Simulation summary

Crystal; Symmetry; System; Functional; Remark; Result; expt.
Pd₃Se₂; No. 155; -; r²SCAN+rVV10, from the optical spectrum; -; ħω_p (Drude) 3.48 eV; -
Ag₂TeO₃; No. 14; -; HSE06 hybrid DFT; -; average volume per atom 16.1 Å^3/atom; volume = 15.13 Å³/atom (diffraction)
InBrF₂; No. 12; -; an optimally tuned hybrid (PBE-based, with a spin-orbit correction); -; offset of the lowest direct gap above the band gap, calculated with the optimally tuned hybrid 0.13 eV; -
GaAl₂P₃; No. 9; -; ensemble Monte Carlo (on r²SCAN's valleys corrected by HSE06); -; "relative decrease in electron velocity between the peak-velocity field and twice that field 13 %; electron peak velocity v_peak 1.31 10⁷ cm/s; electric field to reach 90% of the maximum electron drift velocity 68 kV/cm; electron mobility parallel to the electric field (Monte Carlo) 480 cm²/Vs; ensemble-averaged electron energy at a field strength of 100 kV/cm 0.151 eV; average electron transit velocity for the first 50 nm traveled in a 100 kV/cm field 1.32 10⁷ cm/s"; -
Cs₂Ti₄O₉; No. 12; -; r2SCAN meta-GGA; -; average volume per atom 15.0 Å^3/atom; -
Hf₄Os₅Al; No. 123; -; r2SCAN meta-GGA; -; bulk modulus B0 240 GPa; -
Hg3SeS2; Imm2; -; HSE06 hybrid DFT; -; calculated band gap 0.12 eV; -
Cu₂SO₄; No. 70; -; r²SCAN+rVV10; -; "modulus of rigidity 24 GPa; tensile modulus 66 GPa"; -
ScNbNi2Ge2; R3m; -; r²SCAN's bands fitted to HSE06's (with spin-orbit coupling); -; HSE06+SOC band gap of the bands used 0.81 eV; -
RbPrO₂; No. 166; -; r²SCANh; -; "high-frequency dielectric constant ε∞ 3.45; frequency of the lowest Γ-point optical mode 66 1/cm; highest Γ-point phonon frequency including LO–TO splitting 487 1/cm"; -
Li₂TeO₄; No. 91; -; r²SCANh; without LO-TO splitting; ω_max(Γ) 807 1/cm; -
GdRhTe; F-43m; -; Boltzmann equation in r²SCAN; without scattering by spins; "ratio of largest to smallest principal lattice thermal conductivity at 300 K from the phonon Boltzmann equation at the r²SCAN level 1.00; lowest directional κL at 300 K (r2SCAN, phonon BTE) 4.86 W/m·K; direction-averaged lattice contribution to the thermal conductivity at 300 K from Boltzmann transport theory at the r2SCAN level 4.86 W/m·K"; -
Ti₅Sn₃; No. 193; -; r2SCAN meta-GGA; -; ΔEf -0.39 eV per atom; -
Sn₂MoO₆; No. 136; -; HSE06 hybrid DFT; -; average volume per atom 11.8 Å^3/atom; -
IrSb; P63/mmc; -; r²SCAN+rVV10; -; "calculated density 13.44 g cm⁻³; energy relative to the most stable decomposition products 102 meV/atom; atomisation energy per atom 5.36 eV per atom; total DOS at the Fermi energy 0.44 per eV per atom"; -
MgZn₄Se₅; No. 156; (112̄0) face; r²SCAN+rVV10; -; surface energy σ 0.50 J/m²; -
In2TeS; P3m1; -; vdW-DF-cx; -; magnetization M 0.00 μB/atom; -
InSn₃Te₄; No. 123; -; r²SCAN+rVV10; -; "charge-current spin polarization Pj (majority spin positive) 0.00 %; vF (rms) 6.39 10⁵ m/s; smallest unscreened plasma frequency for any polarisation direction 1.93 eV; ρ × λ 50.1 10⁻¹⁶ Ω m²; ρ0λ along the optimal transport axis 40.5 10⁻¹⁶ Ω m²; ρ0λ along the worst transport axis 95.6 10⁻¹⁶ Ω m²"; -
La₂Pd₆Zn; No. 164; -; anisotropic Eliashberg theory in r²SCAN; -; anisotropic Eliashberg Tc with the r2SCAN functional (incl. SOC correction, if any) 0.0 K; -
CaB₂O₄; No. 60; -; r2SCAN meta-GGA; -; r2SCAN high-frequency relative permittivity 2.75; -
NiCoO3; R-3; -; r²SCAN+DMFT at 600 K with no U on the anions, paramagnetic, from the conductivity under 0.5 eV; -; DMFT plasma frequency from the optical conductivity below 0.5 eV 2.46 eV; -
Fe5B3; I4/mcm; (110) surface; r2SCAN meta-GGA; -; surface energy σ 2.83 J/m²; -
chalcopyrite CuAlSe₂; No. 122; -; a thermal average over PBEsol's bands (fitted to HSE06's); -; electron conductivity effective mass (HSE06) 0.173 m_0; -
Fe₂CoAl; No. 216; -; r2SCAN meta-GGA; -; "calculated density 7.04 g cm⁻³; energy relative to the most stable decomposition products 69 meV/atom; atomisation energy per atom 4.63 eV per atom; total DOS at the Fermi energy 0.80 per eV per atom"; -